DFT results

r2SCANh run on orthorhombic cesium lead tribromide [Pnma, no. 62], based on the r²SCAN-rVV10 crystal structure finished: computed least direct gap = 2.83 eV
PBE+D3 run on Tl2SnS3 [C2/m, no. 12] (remark: D3 may have made this false) finished: energy of formation = -0.42 eV per atom
r2SCAN0 run on rock salt yttrium monoantimonide [Fm-3m, no. 225] finished: volume = 29.8 Å³ per atom [experimental value: volume 29.28 Å³/atom (diffraction)]
rev-vdW-DF2 run on Co3Sn2S2 [R-3m] finished: energy of formation = -0.40 eV per atom
GGA-PBEsol run on inverse Heusler Fe2CoSi [F-43m, no. 216] finished: energy of formation = -0.40 eV per atom
revPBE run on titanite-type CaSi2O5 [C2/c, no. 15] finished: energy of formation = -2.65 eV per atom [experimental value: CaSi2O5 (P-1): formation enthalpy -2483 kJ/mol (by high-temperature oxide melt calorimetry)]
SCAN run on BaPd(IO3)4 [P1, no. 1] finished: computed least direct gap = 2.51 eV [experimental value: band gap 1.97 eV (UV-vis diffuse reflectance)]
HSEsol run on scheelite-type zirconium orthogermanate finished: elastic constant C33 = 355 GPa, elastic constant C44 = 86.8 GPa, elastic constant C66 = 111 GPa
PET-OMATPES (a learned potential that was trained on r2SCAN), at its own relaxed structure and not DFT's run on orthorhombic dicobalt silicide finished: energy of formation = -0.34 eV per atom [experimental value: formation enthalpy -27.6 kcal/mol (Co2Si type, orthorhombic)]
revPBE+D3 run on Cs2AgF4 [Cmce, no. 64] finished: volume = 22.8 Å³ per atom [experimental value: Cs2AgF4 (I4/mmm): volume 21.27 Å³/atom (diffraction)]
PBE+D3 run on rock-salt ZrN [Fm-3m] finished: energy of formation = -1.89 eV per atom [experimental value: formation enthalpy -87 kcal/mol (298 K)]
AFQMC run on barium sulphate [Pnma, no. 62], using the r²SCAN-relaxed structure (remark: in a supercell of 24 atoms, carried to the infinite crystal by the RPA) finished: volume = 14.2 Å³ per atom [experimental value: volume 14.45 Å³/atom (diffraction)]
G0W0 from HSE06 run on rhombohedral silver tantalate [R3c, no. 161], using the r²SCAN-relaxed structure finished: computed least direct gap = 4.08 eV
SCAN run on PtHg2 [P4/mmm] finished: volume = 21.9 Å³ per atom [experimental value: volume 21.33 Å³/atom (diffraction)]
HSE run on Na3Sn2ClF6 [R-3c] finished: computed band gap = 4.37 eV [experimental value: band gap 3.88 eV (UV-vis-NIR diffuse reflectance)]
HSE06+D3 run on K2ZnSn2Se6 [P4/ncc] finished: lattice constant a = 7.992 Å, lattice constant c = 19.387 Å [experimental value: a = 8.151, c = 19.57 Å (293 K, diffraction)]
BLYP run on yttrium tetraboride [P4/mbm, no. 127] finished: lattice constant a = 7.148 Å, lattice constant c = 4.062 Å [experimental value: a = 7.09, c = 4.01 Å (tetragonal D1e)]
BLYP run on potassium triborate [P2_1/c, no. 14] finished: energy of formation = -2.53 eV per atom [experimental value: K2B6O10 (phase not stated): formation enthalpy -1107.4 kcal/mol (polycrystal, 298 K, solution calorimetry)]
PBE0 run on perovskite potassium tantalum oxide (remark: without LO-TO splitting) finished: top optical phonon = 529 cm⁻¹ [experimental value: highest zone-centre phonon 546 cm⁻¹ (single crystal, 300 K, hyper-Raman scattering)]
revPBE run on cubic strontium titanium oxide [Pm-3m, no. 221] finished: isotropic shear modulus = 104 GPa, isotropic Young's modulus = 256 GPa, isotropic Poisson's ratio = 0.234, elastic constant C11 = 292 GPa, elastic constant C12 = 93.9 GPa, elastic constant C13 = 93.9 GPa [experimental value: shear modulus 116.8 GPa, Young's modulus 267 GPa, Poisson's ratio 0.23, C11 318.1 GPa (single crystal, 293 K, ultrasonic), C12 102.5 GPa (cubic perovskite, single crystal, 295 K)]
RPBE run on perovskite potassium trifluoronickelate (remark: in its own antiferromagnetic order) finished: net moment = 0.00 μB per atom
GGA-PBEsol run on rock-salt SrSe [Fm-3m] finished: elastic constant C33 = 106 GPa, elastic constant C44 = 21.5 GPa, elastic constant C66 = 21.5 GPa
GGA-PBE run on Pd3Pb [Pm-3m] finished: volume = 17.4 Å³ per atom [experimental value: volume 16.16 Å³/atom (diffraction)]
PET-OMATPES (a learned potential that was trained on r2SCAN), at its own relaxed structure and not DFT's run on Cr5B3 [I4/mcm, no. 140] finished: energy of formation = -0.43 eV per atom [experimental value: formation enthalpy -248.9 kJ/mol (tetragonal, 298 K)]
r²SCAN run on CaZn2P2 [P-3m1, no. 164] finished: volume = 19.0 Å³ per atom [experimental value: volume 19.31 Å³/atom (diffraction)]
r²SCAN run on W10O29 [P2/m] finished: lattice constant a = 12.149 Å, lattice constant b = 3.773 Å, lattice constant c = 23.647 Å, cell angle β = 94.91 degrees [experimental value: a = 12.08, b = 3.782, c = 23.62 Å (polycrystal, powder X-ray diffraction, on the paper's own axes)]
revPBE+D3 run on lithium iodide [Fm-3m, no. 225] finished: isotropic shear modulus = 19.4 GPa, isotropic Young's modulus = 46.5 GPa, isotropic Poisson's ratio = 0.200, elastic constant C11 = 53.7 GPa, elastic constant C12 = 11.9 GPa, elastic constant C13 = 11.9 GPa [experimental value: shear modulus 10.89 GPa (rock salt, single crystal, 295 K, Hill average of single-crystal constants, ultrasonic pulse), Young's modulus 27.45 GPa (NaCl structure, polycrystal, 298 K, Voigt-Reuss-Hill average of single-crystal constants, from single-crystal elastic constants), Poisson's ratio 0.264 (single crystal, 300 K), C11 28.5 GPa (single crystal, 298 K), C12 14 GPa (NaCl type, 298 K, adiabatic)]
BLYP run on C15 ZrZn2 [Fd-3m, no. 227] finished: spin moment of Zr = 0.50 μB
PBE+D3 run on B2 HoRh (remark: 4f moments left out) finished: spin moment of Rh = 0.00 μB
optB88-vdW run on Sr2CdGe2OS6 [P-421m] finished: lattice constant a = 9.674 Å, lattice constant c = 6.229 Å [experimental value: a = 9.573 Å (tetragonal)]
HSE run on Na3VB6O13 [P2_12_12_1, no. 19] (remark: it relaxed far from the starting structure) finished: lattice constant a = 7.704 Å, lattice constant b = 10.235 Å, lattice constant c = 12.707 Å [experimental value: a = 7.736, b = 10.188, c = 12.57 Å (273 K, diffraction, on the paper's own axes)]
HSE run on Li2In2GeSe6 [Cc, no. 9] finished: energy of formation = -0.81 eV per atom